We ran MACE-MPA-0 (machine-learned potential) on Al2W2O7 (space group C2/m) (remark: doubtful: it relaxed to a cell whose proportions differ from the given one's by over 8%; without LO-TO splitting) and found that its highest zone-center phonon is 790 cm⁻¹.
We ran CHGNet 0.3.0 (machine-learned potential) on Al₂Ga₂Lu (space group No. 139) and found that its volume is 18.8 Å³ per atom.
We ran r²SCAN+D3(BJ) on Ga₄Se₃S (space group No. 186) (at 3 gigapascals) and found that its hole mass (harmonic mean over directions) is 0.294 m_e.
We ran r²SCAN on ZrTaAl (space group P63/mmc) and found that its elastic constant C33 is 325.2 GPa, its elastic constant C44 is 63.50 GPa, its Poisson's ratio (Hill average) is 0.274, its longitudinal speed of sound in a polycrystal is 5.254 km/s, its transverse speed of sound in a polycrystal is 2.930 km/s and its elastic Debye temperature is 366.5 K.
We ran CHGNet 0.3.0 (machine-learned potential) on Sn₂CsBr₅ (space group No. 140) (uniaxially strained by +3% along [110]) and found that its energy relative to the unstrained cell is 0.669 meV/atom and its uniaxial stress, positive in tension is 0.194 GPa.
We ran HSE06 on AlAgSe₂ (space group No. 115) (ε_biax = -1.5% in the (001) plane) and found that its volume is 24.4 Å³ per atom. Experiment gives unstrained AlAgSe2 (I-42d) a volume of 23.83 Å³/atom (diffraction).
We ran PBEsol on Y2RuPt3Si4 (space group P-4m2) and found that its volume is 16.6 Å³ per atom.
When C₅H₃BrN₂Te₂ (space group No. 1) (at 4 gigapascals) is calculated with HSE06+D3, the density is 3.930 g/cm³, the mean distance to the nearest neighbour is 1.376 Å and the mean distance from the Te site to its first shell of neighbours is 2.063 Å.
We ran HSE06 on AlScMgTe₄ (space group No. 82) (+1% axial strain along [110] at fixed cross-section) and found that its mean distance to the nearest neighbour is 2.684 Å, its shortest distance from Sc to its first shell of neighbours is 2.801 Å and its longest distance from Sc to its first shell of neighbours is 2.805 Å.
We ran r²SCAN on Cu₂SiTe₃ (space group No. 8) (chemically ordered, Cm) and found that its density of states within about 0.4 eV of the Fermi level is 0.314 states/eV per atom and its energy relative to the Cc order is 73.40 meV/atom.
We ran PET-OMat-S (machine-learned potential) on CoPS (space group No. 31) and found that its shear modulus (Hill average) is 103.6 GPa, its Young's modulus (Hill average) is 251.0 GPa, its energy relative to the Pca21 structure is 19.30 meV/atom, its Poisson's ratio (Hill average) is 0.211, its longitudinal speed of sound in a polycrystal is 7.551 km/s and its transverse speed of sound in a polycrystal is 4.568 km/s.
When Mg₃CdSe₄ (space group No. 25) is calculated with r²SCAN, the volume is 26.8 Å³ per atom.
When NiCeSi (space group No. 109) is calculated with r²SCAN, the elastic constant C33 is 168.8 GPa, the elastic constant C44 is 28.18 GPa, the Poisson's ratio (Hill average) is 0.374, the longitudinal speed of sound in a polycrystal is 4.762 km/s, the transverse speed of sound in a polycrystal is 2.135 km/s and the elastic Debye temperature is 270.2 K.
When C₂₆H₁₈Se₂ (space group No. 2) (at 2 gigapascals) is calculated with HSE06+D3, the lattice constant a is 9.655 Å, the lattice constant b is 10.09 Å, the lattice constant c is 10.52 Å, the density is 1.867 g/cm³, the mean distance to the nearest neighbour is 1.169 Å and the shortest distance from H to its first shell of neighbours is 1.078 Å. When C26H18Se2 (P-1) is measured, a = 10.598, b = 11.575, c = 9.947 Å (single crystal, 292.2 K, single-crystal X-ray diffraction, on the paper's own axes).
We ran r²SCAN on Cu₂CaSe₂ (space group No. 164) and found that its calculated smallest direct gap is 1.167 eV.
We ran HSE06 on 2H-SiC (space group No. 186) (wurtzite starting geometry) (remark: doubtful: it includes the strain energy of another functional's geometry) and found that its energy relative to the P3m1 structure is 2.55 meV/atom.
When Sc5Ag4Cd (space group P4/mmm) is calculated with PBEsol, the volume is 19.7 Å³ per atom.
When Fe₂MnSi (space group No. 225) (ε_biax = +1% in the (001) plane) is calculated with PBEsol+DMFT, the largest lasting moment of a d shell in the paramagnet is 2.660 μB and the largest instantaneous moment of a d shell is 3.007 μB.
We ran optPBE-vdW on YRu3AlSn (space group P63/mmc) and found that its calculated band gap is 0.00 eV.
We ran HSE06 on NiCo₄WSi₉ (space group No. 160) and found that its calculated band gap is 0.00 eV.
We ran MACE-MPA-0 (machine-learned potential) on Cr2Ru3Rh3Cd4 (space group Pmmm) and found that its shear modulus (Hill average) is 51.42 GPa, its Young's modulus (Hill average) is 138.0 GPa, its Poisson's ratio (Hill average) is 0.342, its longitudinal speed of sound in a polycrystal is 4.566 km/s, its transverse speed of sound in a polycrystal is 2.240 km/s and its elastic Debye temperature is 298.8 K.
We ran N12 on Al₂CoAu₂MnTi₂ (space group No. 115) and found that its magnetic moment is 0.07 μB per atom.
We ran r²SCAN on InCuLi₂ (space group No. 216) and found that its calculated band gap is 0.00 eV.
We ran WC on TaMnSr₂O₆ (space group No. 225) and found that its density of states within about 0.2 eV of the Fermi level is 0.196 states/eV per atom, its spin polarisation near the Fermi level is 77.97 % and its largest spin moment on one atom is 3.217 μB.